Computed values

Task: estimate the r2SCAN result for Ag2BeSiO4 (space group I-4, tetragonal).
Answer: shear modulus 45 GPa and Young's modulus 122 GPa

Q: What does r2SCANh give for In4GeS4 (space group Pa-3, cubic)?
A: The volume is 25.7 Å³/atom.
When it is measured, the volume is 24.75 Å³/atom (diffraction).

Q: What does Boltzmann equation in PET-OMat, on a structure that the potential relaxed and DFT didn't give for SrCr2VO6 (space group Cmc2_1, orthorhombic) (temperature: 300)?
A: The share of the lattice thermal conductivity that is tunnelling between modes at 300 K by the Boltzmann equation in a learned potential is 7.24 %, the share of the heat-carrying phonons' scattering that is by four-phonon collisions at 300 K by the Boltzmann equation in a learned potential is 4.5 %, the free path beyond which half of the heat is carried at 300 K by the Boltzmann equation in a learned potential is 11.2 nm, the lattice thermal conductivity along a at 300 K by the Boltzmann equation in a learned potential is 8.94 W/(m K), the lattice thermal conductivity along b at 300 K by the Boltzmann equation in a learned potential is 8.26 W/(m K) and the lattice thermal conductivity along c at 300 K by the Boltzmann equation in a learned potential is 2.80 W/(m K).

Q: What does HSE06 give for Li3Ti4SbO12 (space group R3, rhombohedral) (temperature: 300)?
A: The lattice thermal conductivity in its best direction at 300 K by the Boltzmann equation in HSE06 is 4.34 W/(m K), the mean lattice thermal conductivity with one isotope of each element at 300 K by the Boltzmann equation in HSE06 is 4.21 W/(m K), the share of the heat-carrying phonons' scattering that is by four-phonon collisions at 300 K by the Boltzmann equation in HSE06 is 6.2 %, the free path beyond which half of the heat is carried at 300 K by the Boltzmann equation in HSE06 is 32.8 nm, the lattice thermal conductivity along a at 300 K by the Boltzmann equation in HSE06 is 4.34 W/(m K) and the lattice thermal conductivity along b at 300 K by the Boltzmann equation in HSE06 is 4.34 W/(m K).

Task: estimate the r2SCAN+U result for Mn2InO5 (space group Pbam, orthorhombic).
Answer: volume 10.7 Å³/atom

Q: What does r2SCAN give for TiTaN2 (space group P6_3/mmc, hexagonal)?
A: The bulk modulus is 315 GPa.

Task: estimate the r2SCAN result for a (106) slab of Mg5ZnSn6Sb12 (space group I-4, tetragonal).
Answer: surface energy 0.53 J/m2

Task: estimate the HSE06 result for Mg2VP3N8 (space group R3, rhombohedral).
Answer: computed least direct gap 3.11 eV

Task: estimate the r2SCAN result for aluminum monosulfide (space group Pnnm, orthorhombic).
Answer: shear modulus 11 GPa and Young's modulus 28 GPa

Q: What does r2SCAN give for Cu2CdSiSe4 (space group I-42m, tetragonal)?
A: The volume is 22.4 Å³/atom.

Task: estimate the strained cells' stresses (r2SCAN) result for Pb2UO2(PO4)2 (space group P-1).
Answer: longitudinal modulus, as AMSET was given it 76 GPa

Task: estimate the HSE06 result for WMoB8 (space group P-6m2).
Answer: computed band gap 0.00 eV

Task: estimate the r2SCAN+rVV10 result for a (0001) slab of germanium diiodide (space group R-3m, rhombohedral).
Answer: ionization energy 5.97 eV

Task: estimate the r2SCAN result for La3Cu3BiAs3 (space group R3c, rhombohedral).
Answer: formation energy -0.95 eV/atom

Task: estimate the PBEsol result for RhIr2In4Ga (space group P-4n2).
Answer: formation energy -0.23 eV/atom

Task: estimate the r2SCAN result for TlGa3Al4I16 (space group P1, triclinic).
Answer: volume 44.7 Å³/atom

Q: What does r2SCAN give for MoO2F2 (space group Cmcm)?
A: The shear modulus is 24 GPa and the Young's modulus is 56 GPa.

Task: estimate the r2SCAN+U result for AlCrV2O8 (space group P-1, triclinic).
Answer: formation energy -2.56 eV/atom

Task: estimate the PET-MAD, anharmonic (SCPH), on a structure that the potential relaxed and DFT didn't result for ZrTi2 (space group C2/m, monoclinic) (temperature: 300).
Answer: lowest static frequency in the superlattice at 300 K by SCPH in a learned potential 19 cm⁻¹, static frequency of the softest mode that doubles the cell at 300 K by SCPH in a learned potential 19 cm⁻¹, anharmonicity σ, with zero-point motion, at 300 K by SCPH in a learned potential 0.24, vibrational free energy at 300 K by SCPH in a learned potential -29.9 meV per atom, temperature from which it is stable by SCPH in a learned potential 60 K and anharmonicity σ, without zero-point motion, at 300 K by SCPH in a learned potential 0.24

Task: estimate the r2SCAN result for ThFe2P2 (space group P3221).
Answer: volume 15.8 Å³/atom

Q: What does r2SCAN0 give for Y3ScO6 (space group R-3, rhombohedral)?
A: The computed band gap is 7.32 eV.

Q: What does G₀W₀@r2SCAN give for TiNiPd2 (space group P4/mmm, tetragonal)?
A: The lifetime of electrons at 2 eV by G0W0 is 2.3 fs, the inelastic mean free path of electrons at 2 eV by G0W0 is 1.3 nm, the inelastic mean free path of electrons at 5 eV by G0W0 is 1.1 nm, the lifetime of holes at 2 eV by G0W0 is 11.0 fs and the inelastic mean free path of holes at 2 eV by G0W0 is 2.7 nm.

Task: estimate the r2SCAN result for NaSi3As (space group R3m, rhombohedral).
Answer: density 2.78 g/cm³, energy above competing phases 104 meV/atom and cohesive energy 3.73 eV/atom

Task: estimate the r2SCAN result for Mn2BeB (space group Amm2, orthorhombic).
Answer: formation energy -0.21 eV/atom

Task: estimate the r2SCAN+U result for chromium borate (space group R-3c, rhombohedral) (temperature: 300) (remark: without scattering by spins).
Answer: lattice thermal conductivity in its best direction at 300 K by the Boltzmann equation in r2SCAN+U 50.98 W/(m K), mean lattice thermal conductivity with one isotope of each element at 300 K by the Boltzmann equation in r2SCAN+U 50.56 W/(m K), lattice thermal conductivity along a at 300 K by the Boltzmann equation in r2SCAN+U 50.98 W/(m K), lattice thermal conductivity along b at 300 K by the Boltzmann equation in r2SCAN+U 50.98 W/(m K) and lattice thermal conductivity along c at 300 K by the Boltzmann equation in r2SCAN+U 46.42 W/(m K)

Q: What does r2SCAN+U give for CsRbNi2Cr3O12 (space group P213)?
A: The volume is 14.6 Å³/atom.

Q: What does r2SCAN give for SrAl4C2N2 (space group P4_2/m, tetragonal)?
A: The shear modulus is 107 GPa and the Young's modulus is 261 GPa.

Q: What does r2SCAN give for the (01-12) surface of BaW6Br11Cl3 (space group R3)?
A: The surface energy is 0.12 J/m2.

Q: What does r2SCAN give for CuBe2BSe4 (space group I-42m, tetragonal)?
A: The bulk modulus is 88 GPa.

Task: estimate the HSE06 result for TlGdTi2O6 (space group Pmn2_1, orthorhombic).
Answer: computed least direct gap 1.18 eV and computed band gap with spin-orbit coupling 1.16 eV

Task: estimate the r2SCANh, of the electrons alone, at long wavelengths result for ordered Hg0.5Zn0.5S (space group I-42d, tetragonal).
Answer: birefringence 0.034 and refractive index 2.545

Task: estimate the Boltzmann equation in r2SCAN result for chalcopyrite beryllium silicon nitride (space group I-42d, tetragonal) (temperature: 300).
Answer: mean lattice thermal conductivity in r2SCAN at 300 K 179.2 W/(m K), lattice thermal conductivity in its worst direction at 300 K by the Boltzmann equation in r2SCAN 166.44 W/(m K), ratio of the best direction's lattice thermal conductivity to the worst's at 300 K by the Boltzmann equation in r2SCAN 1.23, mean width of the phonons, as a share of their frequency, at 300 K by the Boltzmann equation in r2SCAN 0.14 % and share of the lattice thermal conductivity that is tunnelling between modes at 300 K by the Boltzmann equation in r2SCAN 0.35 %